Formula; Symmetry; Functional; Volume per atom [Å3/atom]; experimental value
Fe2Co5Ni2Si; P4/mmm; PET-OMat-S (machine-learned potential); 11; -
Cs4Cu3AgO4; Fmm2; r2SCAN; 25; -
AlB2-type YB2; -; PET-MAD-S 1.6 (machine-learned potential); 12; volume 11.98 Å³/atom (diffraction)
Na2ThAs2; P-3m1; PBEsol; 26; -